First-principles data

crystal & space group & case & method & result & lab value \\
\hline
Ge4Si3Sn & R3m, rhombohedral & - & GFN1-xTB (tight binding) & average DOS within approximately ±0.4 eV of the Fermi level 0.086 states/eV per atom & - \\
zinc-blende CdTe & F-43m & (110) surface, 6.9 Å film & revPBE+D3 & ionization potential (IP) 5.12 eV & ionisation energy 5.8 eV ((110) face) \\
O4SiZr(100) slab & I-4m2, tetragonal & thickness t = 3.7 Å & SevenNet-0 (machine-learned potential) & γ_surf 0.50 J m⁻² & - \\
Ge6SSe6Sn2Te & Cm, monoclinic & - & r²SCAN & orientationally averaged effective hole mass (harmonic average) 0.444 m₀ & - \\